Computed values

With rev-vdW-DF2, we obtain for BN in P-6m2 a c33 of 36.11 GPa and a c44 of 6.21 GPa.
Calculations on SnReS2Se2 in Cm with HSEsol yield a calculated E_gap of 0.00 eV.
Calculations on WSe3 in P4/nmm with PET-MAD-S 1.6 (machine-learned potential) yield an atomic volume of 32.3 Å³ per atom.
Calculations on ReO3-type MoO3 in Pm-3m with GGA-PBE yield a crystallographic density Dx of 4.291 g/cm^3, a mean NN distance of 1.910 angstrom, a lattice parameter a of 3.819 angstrom and an average distance from the Mo site to its 6 nearest neighbors of 1.910 angstrom. Experimentally, MoO3 (Pnma) has a density of 4.69 g/cm³ (298 K).
With GGA-PBEsol, we obtain for TiTa2Co9 in P4/mmm a lattice parameter a of 3.570 angstrom, a c of 10.68 angstrom, a crystallographic density Dx of 11.47 g/cm^3, a mean NN distance of 2.508 angstrom, a minimum distance from Ta to its nearest neighbors of 2.524 angstrom and a longest Ta–X distance (X = first-shell neighbor) of 2.543 angstrom.
Calculations on Ti2GaAl in P4/mmm (+2.25% biaxial strain in the (001) plane) with DFT-LDA (remark: without LO-TO splitting) yield a highest phonon wavenumber at q = 0 (without LO–TO splitting) of 312 1/cm.
With GGA-PBEsol, we obtain for Rb2AuCuO2 in C2/m (remark: doubtful) an average high-frequency dielectric constant of 4.166 and a n∞ (orientational average) of 2.041.
Calculations on Cs6FeZnCl10 in I-42m with PET-OMat-S (machine-learned potential) (remark: without LO-TO splitting) yield a highest phonon wavenumber at q = 0 (without LO–TO splitting) of 295 1/cm.
With GGA-PBE, we obtain for Pt5Co3Al8 in Pmmm (remark: doubtful: it includes the strain energy of another functional's geometry) a ΔEf of -0.77 eV per atom.
Calculations on TaNbS5 in Amm2 with SevenNet-l3i5 (machine-learned potential) (remark: doubtful: it relaxed to a cell whose proportions differ from the given one's by over 8%) yield a min. optical phonon freq. at Γ (imag. as negative) of -128.2 1/cm.
With PBE0, we obtain for hexagonal Gd2O3 a net spin moment of 2.80 μ_B/atom.
Calculations on MgZn3O4 in Amm2 (-1% uniaxial strain along [100]) with GGA-PBEsol yield an electron band mass of 0.22 m_0.
With MACE-MPA-0 (machine-learned potential), we obtain for V4MoN5 in R-3m a bulk modulus K of 271 GPa.
Calculations on GaAl2Sb2As in P3m1 (+1% biaxial strain in the (10-10) plane) with GGA-PBE yield an atomic volume of 28.2 Å³ per atom.
With AM05, we obtain for Cs2SnBr4Cl2 in I4/mmm an electron band mass of 0.49 m_0.
Calculations on fluorite CdF2 in Fm-3m (+2% biaxial strain in the (111) plane, other dimensions held) with PBE0@PBE yield a calculated minimum direct band gap of 6.175 eV. Experiment gives unstrained CdF2 (Fm-3m) a smallest direct gap of 8.4 eV.
Calculations on alpha-Si3N4 (-1% isotropic strain within the (11-20) plane) with GGA-PBEsol (remark: doubtful) yield a directionally averaged hole effective mass (harmonic mean) of 1.329 m_0.
With DFT-LDA, we obtain for BeSeO4 in I-4 a ΔEf of -1.62 eV per atom. When BeSeO4 (phase not stated) is measured, the formation enthalpy is -892.4 kJ/mol (298 K).
With RPBE, we obtain for MnS2 in Pnnm (+4.5% isotropic strain within the (001) plane) a largest on-site spin moment of 1.641 μ_B. When unstrained MnS2 (Pa-3) is measured, the ordered moment is 5 μB (for Mn, 4.2 K).
With GGA-PBEsol, we obtain for Nb2O2F3 in C2/c (+3% isotropic strain within the (001) plane) a lattice parameter a of 13.32 angstrom, a cell length b of 5.315 angstrom, a c of 5.581 angstrom, a crystallographic density Dx of 4.955 g/cm^3, a mean NN distance of 2.025 angstrom and a minimum distance from F to its nearest neighbors of 2.080 angstrom. Measurements on Nb2O2F3 (C2/c) find b = 5.161 Å (X-ray diffraction, on the paper's own axes).
Calculations on Mg2SnO4 in Fd-3m (at the lattice parameters of Mg2GeO4) with GGA-PBEsol yield an εs of 9.2. In the lab, unstrained Mg2SnO4 (alloy, Fd-3m) shows a static permittivity of 7.6 (microwave cavity).
Calculations on HgSnCO in R3m (applied [1-100]–[0001] shear of +3.6%) with GGA-PBE yield a min. optical phonon freq. at Γ (imag. as negative) of 25.79 1/cm.
With r²SCAN, we obtain for Hf2Sn2S7Te in Cm (P = 2 GPa) a calculated minimum direct band gap of 0.226 eV.
With GGA-PBE, we obtain for SiO2 in P6222 (+1.5% shear strain between [11-20] and [1-100]) a strain energy of 0.547 meV per atom and a τ of 0.832 GPa.